Computed values

Ag2Ga2S3Te (C2, no. 5) was studied in revPBE0, where its volume equals 24 Å³ per atom.
Within r2SCAN, Na3BrF2 (P-3m1, no. 164) is found to have a volume of 16 Å³ per atom.
Within r2SCAN, KRhS2 (P-3m1, no. 164) is found to have a volume of 20 Å³ per atom.
Within CHGNet 0.3.0 (machine-learned potential), NbN (R3m) is found to have a volume of 11 Å³ per atom. In the lab, NbN (Fm-3m) shows a volume of 10.52 Å³/atom (diffraction).
Within HISS, SrMg2In (F-43m, no. 216) is found to have a volume of 27 Å³ per atom.
Within mBEEF, Nb4VC2N3 (P-6m2, no. 187) is found to have a volume of 11 Å³ per atom.
Within LDA, Ga2SbSe (P4/mmm) is found to have a volume of 22 Å³ per atom.
tungsten diarsenide (P-6m2, no. 187) was studied in SCAN, where its volume equals 19 Å³ per atom.